MgCuSb [Pnma] / r2SCAN meta-GGA / volume 19.5 Å³ per atom [expt.: MgCuSb (F-43m): volume = 19.55 Å³/atom (diffraction)]
half-Heusler VRuSb [No. 216], (100) surface plane / r²SCAN+rVV10 / surface energy 2.20 J/m²
AcPaO4 [I41/a] / r2SCAN meta-GGA / energy of formation -3.89 eV per atom
KOs2B2 [No. 139] / r2SCAN meta-GGA / volume 18.5 Å³ per atom
silicon-doped AlGaN alloy (30% Al, doping level 10^19 cm^-3, growth conditions T = 750 °C and Δμ(N) = −1 eV) / our DFT code (r²SCAN, Freysoldt) / log10 of the free electrons per cm³ 18.99 / supersaturation of the donor 0.490 eV
Cu–0.165 at.% Zr alloy (75 nm grain size, Σ5(310) GBs) / PBE segregation energy in McLean's isotherm / solute left in the grains 0.012 at%
TlBiO2 [I-4m2] / r²SCAN+rVV10 / density 9.15 g/cm³ / energy above competing phases 76 meV/atom / cohesive energy 3.68 eV/atom
YPb3 [No. 221] / DFT (PBE) / volume 29.4 Å³ per atom [expt.: volume = 28.05 Å³/atom (diffraction)]
SnSe doped to 10^20.35 cm⁻³ with sodium and grown at 600 °C with the anion chemical potential a fraction 1 of the way from the anion-poor to the anion-rich limit / HSE (33% exact exchange) defect energies in mass action / log10 of the holes per cm³ 20.34 / log10 of the compensating charge per cm³ 18.38 / supersaturation 0.195 eV
Ga2SnTe4 [No. 82] / r2SCAN meta-GGA / density 5.34 g/cm³ / energy above competing phases 83 meV/atom / cohesive energy 2.86 eV/atom
Sr2Rh5B4 [No. 69] / r2SCAN meta-GGA / energy of formation -0.64 eV per atom
Ag2CdBr4 [No. 74], ion: Ag, by: vacancy / the learned potential PET-MAD (on structures that it relaxed and DFT didn't) / migration barrier for Ag by vacancies, by a learned potential 0.14 eV / migration barrier for Ag by vacancies in all three directions, by a learned potential 0.41 eV
Ta2Se2S [R3m] / r²SCAN+rVV10 / volume 19.1 Å³ per atom
cation-first AlSb/GaSb at +0% strain with Ge–Ge pairs / VASP (PBE) (remark: positive if it keeps its carrier in the second material) / valence band offset 0.762 eV / conduction band offset 0.341 eV
K3BiAs6Se12 [No. 147] / HSE06 hybrid DFT / computed band gap 2.08 eV
BaAuP [No. 63] / r²SCAN+rVV10 / volume 27.2 Å³ per atom
GaP doped to 10^19 cm⁻³ with beryllium and grown at 1000 °C with the anion chemical potential a fraction 0.35 of the way from the anion-poor to the anion-rich limit / VASP (PBEsol) / log10 of the holes per cm³ 19.00 / log10 of the solubility per cm³ 20.57 / supersaturation -0.784 eV
SrIr2Si2 [No. 139], (001) surface plane, a different cut / DFT (PBE) / surface energy 1.06 J/m²
PaON [P4/nmm] / r2SCAN meta-GGA / density 10.96 g/cm³ / cohesive energy 7.69 eV/atom
GaRhCl6 [No. 34], nonmagnetic calculation / r2SCAN meta-GGA / volume 21.8 Å³ per atom
Tb2Ni2Cd [No. 65] / r2SCAN meta-GGA (remark: 4f moments left out) / net moment 0.00 μB per atom
BaZr2S4 [No. 139] / r²SCAN+rVV10 / density 4.46 g/cm³ / energy above competing phases 49 meV/atom / cohesive energy 5.83 eV/atom / states at Fermi level 0.19 per eV per atom
Ti2TaNb [Immm], (011) surface / r²SCAN+rVV10 / surface energy 2.40 J/m²
BaY4Ga5 [No. 63] / DFT (PBE) / volume 26.7 Å³ per atom